{"formula": "ordered RbLi2P0.5Sb0.5", "sg": "Pmm2", "case": "using the Cs2Li4PSb cell parameters", "xc": "hybrid DFT (HSE06)", "calculated band gap Eg [eV]": 0.9}
{"formula": "NaIO3", "sg": "R3m", "xc": "hybrid DFT (HSE06)", "calculated band gap Eg [eV]": 3.4}
{"formula": "ordered Cd0.2Hg0.4Zn0.4Se", "sg": "R3m", "xc": "MS-PBEl", "remark": "doubtful: the gap is so narrow that the bands may be crossed or inverted", "calculated band gap Eg [eV]": 0.1}
{"formula": "ordered PbZnS1.5Te0.5", "sg": "P3m1", "xc": "PBEsol+U", "remark": "doubtful: the gap is so narrow that the bands may be crossed or inverted", "calculated band gap Eg [eV]": 0.1}
{"formula": "CaMgC4", "sg": "Cmmm", "xc": "DD-r²SCANH", "calculated band gap Eg [eV]": 4.4}
{"formula": "AgBi3O6", "sg": "P2/m", "xc": "AM05", "calculated band gap Eg [eV]": 0.7}
{"formula": "L12 Fe3Pt", "sg": "Pm-3m", "case": "-1.5% biaxial strain in the (111) plane", "xc": "r²SCAN+SOC", "calculated band gap Eg [eV]": 0.0}
{"formula": "zinc-blende Si0.5Ge0.5", "case": "uniaxially strained by +0.75% along [110]", "observed": "Si0.5Ge0.5 (alloy, amorphous): optical gap = 1.45 eV (film, hydrogenated a-Si,Ge:H, about 50 at.% Ge, glow discharge, Tauc plot)", "xc": "DD-r²SCANH", "calculated band gap Eg [eV]": 1.0}
{"formula": "WC-type MoP", "case": "(0001) plane strained biaxially by +1.5%, remaining dimensions unchanged", "observed": "unstrained MoP (P-6m2): band gap = 0 eV (a metal, no gap)", "xc": "OFR2", "calculated band gap Eg [eV]": 0.0}
{"formula": "ZnSiO3", "sg": "P-1", "xc": "hybrid DFT (HSE06)", "calculated band gap Eg [eV]": 5.1}
{"formula": "rock-salt SrO", "sg": "Fm-3m", "observed": "band gap = 6.0 eV", "xc": "DD-RSH-CAM", "calculated band gap Eg [eV]": 6.4}
{"formula": "ordered CdS0.75Se0.25", "sg": "P-4m2", "xc": "hybrid DFT (HSE06)", "calculated band gap Eg [eV]": 1.9}
{"formula": "β-GaS", "sg": "P63/mmc", "case": "+3.38% shear deformation between [1-100] and [11-20]", "observed": "unstrained GaS (P63/mmc): band gap = 2.55 eV (derivative of transmittance and reflectance spectra)", "xc": "HSE06+D3", "calculated band gap Eg [eV]": 2.4}
{"formula": "ThCr2Si2-type LaNi2As2", "xc": "hybrid DFT (HSE06)", "calculated band gap Eg [eV]": 0.0}
{"formula": "Ba4Sb3AsO14", "sg": "C2/m", "xc": "DD-RSH-CAM", "calculated band gap Eg [eV]": 4.1}
{"formula": "HfMoB4", "sg": "Immm", "xc": "DFT-PBEsol", "calculated band gap Eg [eV]": 0.0}
{"formula": "Y2MoO6", "sg": "I-42m", "xc": "hybrid DFT (HSE06)", "calculated band gap Eg [eV]": 5.1}
{"formula": "BaPtBiO6", "sg": "P312", "xc": "DFT-PBEsol", "calculated band gap Eg [eV]": 0.0}
{"formula": "AlTe", "sg": "R-3m", "case": "(0001) plane strained biaxially by -0.75%", "xc": "r²SCANh", "calculated band gap Eg [eV]": 1.7}
{"formula": "Mo2RuNi", "sg": "Pmm2", "xc": "hybrid DFT (HSE06)", "calculated band gap Eg [eV]": 0.0}
{"formula": "LiCdBiF6", "sg": "P3", "xc": "optB88-vdW", "calculated band gap Eg [eV]": 4.4}
{"formula": "Au2InZn3", "sg": "P-4m2", "case": "using the Au2InAl3 cell parameters", "xc": "DFT-PBEsol", "calculated band gap Eg [eV]": 0.0}
{"formula": "Al3B2As5", "sg": "Imm2", "case": "(100) plane strained biaxially by +1.5%", "xc": "mBJ", "calculated band gap Eg [eV]": 1.3}
{"formula": "MgAl2B6", "sg": "P6/mmm", "xc": "HSE12s+SOC", "calculated band gap Eg [eV]": 0.0}